At the DFT (LDA) level, In4Ga3P3Sb4 (Cm) (at 1.5 GPa) shows a volume of 27 Å³ per atom. At the DFT-PBE level, L12 TaIr3 shows a volume of 15 Å³ per atom. When TaIr3 (Pm-3m) is measured, the volume is 14.67 Å³/atom (diffraction). According to MACE-MPA-0+D3(BJ) (machine-learned potential), Zn2GeSnO6 (R3) has a volume of 11 Å³ per atom. At the PET-OMat-S (machine-learned potential) level, V5B2Si (I4/mcm) (+2% biaxial strain in the (001) plane) shows a volume of 12 Å³ per atom. Experimentally, unstrained V5B2Si (I4/mcm) has a volume of 11.38 Å³/atom (diffraction). According to RPBE, Zr6NiTe2 (P-62m) (ε_biax = +1.2% in the (0001) plane) has a volume of 22 Å³ per atom. According to PET-OMAD-S+D3(BJ) (machine-learned potential), Cd3F2Br2Cl2 (Fmmm) (uniaxially strained by +2% along [010]) has a volume of 28 Å³ per atom. According to r2SCAN+rVV10, Ni2As2S3Se3 (R3) has a volume of 20 Å³ per atom. According to DFT-PBEsol, NaVO2 (C2/m) (+1.6% biaxial strain in the (100) plane) has a volume of 10 Å³ per atom.